Simulation summary

compound, symmetry, system, theory, result, expt.
Ga4HgAs4Se, "R3m, #160", (0001) face, r²SCAN+rVV10, surface energy 0.75 J/m², -
Ti2W2C3, C2/m, -, DFT-r2SCAN, ratio of the second-greatest to the greatest of the three principal plasma energies 0.97; share of sunlight that a flat surface absorbs 46 %; transmittance of daylight through a film 10 nm thick 21 %; plasmonic quality −ε1/ε2 at 633 nm 0.00; reflectance at 633 nm 52 %; contrast of the reflectance between polarisations at 633 nm 3 points, -
In4CdP4S, "R3m, #160", -, r²SCAN+rVV10, "electron mass in the lightest direction 0.10 mₑ; electron mass in the heaviest direction 0.10 mₑ; electrons' distance to the next band at their edge 0.71 eV; electrons' least distance to the next band, among the states near their edge 0.62 eV; distance from the electrons' edge to the other spin's 0.00 eV; hole mass in the lightest direction 0.47 mₑ", -
Na2LiBe2F7, P-421m, -, DFT-r2SCAN, density 2.49 g/cm³; energy above competing phases 4 meV/atom; cohesive energy 4.77 eV/atom, -
Ba2Rh3Sn, R-3m, -, "r²SCAN+rVV10, with independent particles", film's extinction coefficient k at 193 nm 1.61; film's refractive index n at 193 nm 1.34, -
Mg3Te2Se, "Cc, #9", -, DFT-r2SCAN, calculated Kane energy of the transition across the least direct gap 3.56 eV, -
NiBiSe, "P213, #198", "(1 1 0) face, spin-restricted", r²SCAN+rVV10, surface energy 0.82 J/m², -
ScBiSe2, "R-3m, #166", -, r²SCAN+rVV10, "spin polarisation of the current, negative for the minority spin 0.00 %; root-mean-square Fermi velocity 10.74 10⁵ m/s; lowest plasma frequency of any direction 0.72 eV; resistivity times mean free path 31.6 10⁻¹⁶ Ω m²; resistivity times mean free path, along the best axis 21.3 10⁻¹⁶ Ω m²; resistivity times mean free path, along the worst axis 944.2 10⁻¹⁶ Ω m²", -
Zn2HgSe3, "Cc, #9", "gap: own, wavelength: 589, thickness: 500", "r²SCAN with independent particles and r²SCANh's gap, at long wavelengths", long-wave refractive index by independent particles 2.68; long-wave birefringence by independent particles 0.037, -
AlCo3Sc3, "Cmcm, #63", -, DFT-r2SCAN, formation energy -0.30 eV per atom, -
NbBiO4, "P-1, #2", -, DFT-r2SCAN, volume 13.8 Å³ per atom, volume 13.55 Å³/atom (diffraction)
ZnK2O2, "Ibam, #72", -, DFT-r2SCAN, volume 16.7 Å³ per atom, -
LaRh3Sb2, C2/m, -, "r²SCAN, harmonic", root-mean-square displacement of Sb along one axis at 298 K by r2SCAN 0.0732 Å, -
Cu2Pd5La5, "C2/m, #12", -, DFT-r2SCAN, volume 23.5 Å³ per atom, -
In2As2Te5, "P-3m1, #164", (0001) face, r²SCAN+rVV10, surface energy 0.16 J/m², -
Ag2LiAsSe4, "I-42m, #121", -, r²SCAN+rVV10, net magnetic moment 0.00 μB per atom, -
Sc3SbTe3, "Pm-3m, #221", -, HSE06 with spin-orbit coupling, calculated band gap 0.00 eV, -
Bi3PbIn4, "I4/mcm, #140", -, r²SCAN+rVV10, formation energy 0.02 eV per atom, -
calcium ferrite-type Al2CaO4, "Pnma, #62", -, Boltzmann equation in r²SCAN, "share of the lattice thermal conductivity that is tunnelling between modes at 300 K by the Boltzmann equation in r2SCAN 5.41 %; ratio of the best direction's lattice thermal conductivity to the worst's at 300 K by the Boltzmann equation in r2SCAN 2.29; lattice thermal conductivity in its worst direction at 300 K by the Boltzmann equation in r2SCAN 9.70 W/(m K); mean width of the phonons, as a share of their frequency, at 300 K by the Boltzmann equation in r2SCAN 1.01 %; mean lattice thermal conductivity at 300 K by the Boltzmann equation in r2SCAN 14.17 W/(m K); mean lattice thermal conductivity in r2SCAN at 300 K in grains of 20 nm 7.07 W/(m K)", -
SrRh4Si3, P4/mmm, -, DFT-r2SCAN, net magnetic moment 0.00 μB per atom, -
ordered Cd0.5Zn0.5Te, "R3m, #160", -, "G0W0 from r²SCAN, with spin-orbit coupling where it matters, at 300 K", density-of-states mass of the holes by G0W0 0.47 mₑ, -
LiGe3SbTe5, "Cm, #8", -, DFT-r2SCAN, electronic permittivity by r2SCAN 29.34, -
alpha-BeCl2, Ibam, -, "r²SCAN+rVV10, harmonic", "lowest optical phonon at Γ (negative if imaginary) by r2SCAN 79 cm⁻¹; highest phonon at Γ without the LO shift by r2SCAN 694 cm⁻¹; lowest phonon among the waves that double the cell (negative if imaginary) by r2SCAN 38 cm⁻¹; most imaginary phonon (negative, or 0 if there is none) by r2SCAN 0 cm⁻¹; top of the phonon spectrum by r2SCAN 709 cm⁻¹; mean phonon frequency by r2SCAN 294 cm⁻¹", -
Ge2VO6, "C2/c, #15", -, r²SCAN+U with independent particles and r²SCAN+U's gap, spread of the onset of absorption between polarisations 0.22 eV; electronic permittivity by independent particles 4.34; absorption coefficient at 589 nm 0.00 per μm; limiting solar efficiency of a film 50 nm thick 5.3 %, -